{"compound": "HfAu2", "space_group": "I4/mmm", "system": "under 2 GPa pressure", "method": "r²SCAN", "remark": "without LO-TO splitting", "highest zone-center phonon frequency [cm-1]": 149}
{"compound": "tetragonal perovskite LiLaTi2O6", "method": "MACE-MPA-0 (machine-learned potential)", "remark": "without LO-TO splitting", "highest zone-center phonon frequency [cm-1]": 792}
{"compound": "B1 zirconium nitride", "method": "r²SCAN", "remark": "without LO-TO splitting", "highest zone-center phonon frequency [cm-1]": 488}
{"compound": "ZnHgSTe", "space_group": "Pmm2", "system": "+3% [100]/[001] shear strain", "method": "PET-OMat-S+D3(BJ) (machine-learned potential)", "remark": "without LO-TO splitting", "highest zone-center phonon frequency [cm-1]": 245}
{"compound": "molybdenum disulfide", "system": "sheet, +1.5% uniaxial strain along the shortest lattice vector", "method": "GFN1-xTB (tight binding)", "remark": "without LO-TO splitting", "highest zone-center phonon frequency [cm-1]": 406}
{"compound": "LiH2OCl", "space_group": "Cmcm", "method": "GGA-PBE", "remark": "without LO-TO splitting", "highest zone-center phonon frequency [cm-1]": 3380}
{"compound": "Hf2RuVO8", "space_group": "Cmm2", "method": "MACE-MPA-0 (machine-learned potential)", "remark": "without LO-TO splitting", "highest zone-center phonon frequency [cm-1]": 695}
{"compound": "NaAuC2N2", "space_group": "R-3", "method": "MACE-MPA-0 (machine-learned potential)", "remark": "without LO-TO splitting", "highest zone-center phonon frequency [cm-1]": 2205}
{"compound": "ZrScAuGa", "space_group": "F-43m", "method": "PET-OMat-S (machine-learned potential)", "remark": "without LO-TO splitting", "highest zone-center phonon frequency [cm-1]": 192}
{"compound": "tungstenite (tungsten disulfide)", "space_group": "P63/mmc", "method": "rev-vdW-DF2", "remark": "without LO-TO splitting", "highest zone-center phonon frequency [cm-1]": 430, "experiment": "highest zone-centre phonon = 438 cm⁻¹ (at 300 K, by infrared reflectance, on a pressed pellet)"}
{"compound": "GeSiO4", "space_group": "Cmmm", "system": "+2% biaxial strain in the (100) plane", "method": "GGA-PBEsol", "remark": "without LO-TO splitting", "highest zone-center phonon frequency [cm-1]": 838}
{"compound": "Ga2S2Te", "space_group": "I4/mmm", "method": "PET-OMat-S (machine-learned potential)", "remark": "without LO-TO splitting", "highest zone-center phonon frequency [cm-1]": 229}
{"compound": "B2 TiFe", "method": "GGA-PBEsol", "remark": "without LO-TO splitting", "highest zone-center phonon frequency [cm-1]": 251}
{"compound": "La2Mn3AuSi4", "space_group": "P-4m2", "method": "PET-OMat-S (machine-learned potential)", "remark": "without LO-TO splitting", "highest zone-center phonon frequency [cm-1]": 340}
{"compound": "LuCuNI", "space_group": "P3m1", "method": "PET-OMat-S+D3(BJ) (machine-learned potential)", "remark": "without LO-TO splitting", "highest zone-center phonon frequency [cm-1]": 574}
{"compound": "CaCl2-type calcium bromide", "space_group": "Pnnm", "system": "biaxial ε_∥ = +2.4%, (100) plane", "method": "r²SCAN", "remark": "without LO-TO splitting", "highest zone-center phonon frequency [cm-1]": 202}